Computed values

Within r²SCAN+rVV10, ILaSn (space group I4/mmm, no. 139) is found to have a volume of 32 A^3/atom.
Hf2Ga3Bi (space group Cmcm) was studied in r²SCAN, where its volume equals 20 A^3/atom.
SbTi2 (space group I4/mmm, no. 139) was studied in r²SCAN, where its volume equals 19 A^3/atom.
Within r²SCAN, AsO6TeTl (space group P312, no. 149) is found to have a volume of 15 A^3/atom.
Within r²SCAN, Ca2CuSi (space group Amm2, no. 38) is found to have a volume of 24 A^3/atom.
Within r²SCAN, CeN2Ra (space group P4/nmm, no. 129) is found to have a volume of 22 A^3/atom.
Within r²SCAN, HgBe14S15 (space group I-4) is found to have a volume of 15 A^3/atom.
Experimentally, LaIrSi (P213) has a volume of 21.47 Å³/atom (diffraction). LaIrSi (space group P213) was studied in r²SCAN, where its volume equals 22 A^3/atom.
La2LiMnO6 (space group R-3, no. 148) was studied in r²SCAN+U, where its volume equals 11 A^3/atom.
Within r²SCAN+rVV10, AlCaHSn (space group P3m1, no. 156) is found to have a volume of 20 A^3/atom.
Within r²SCAN, Li4S3Zn (space group Imm2, no. 44) is found to have a volume of 17 A^3/atom.
Within r²SCAN+rVV10, CoITe (space group Pmmn, no. 59) is found to have a volume of 26 A^3/atom.
Within r²SCAN+rVV10, CTiV2 (space group I4/mmm, no. 139) is found to have a volume of 12 A^3/atom.
Within r²SCAN+rVV10, CeTiSb (space group P4/nmm) is found to have a volume of 25 A^3/atom.
Within r²SCAN+rVV10, Ac2GaRu (space group Pmmn, no. 59) is found to have a volume of 28 A^3/atom.
Na2P2Sn (space group Pnma, no. 62) was studied in r²SCAN+rVV10, where its volume equals 23 A^3/atom.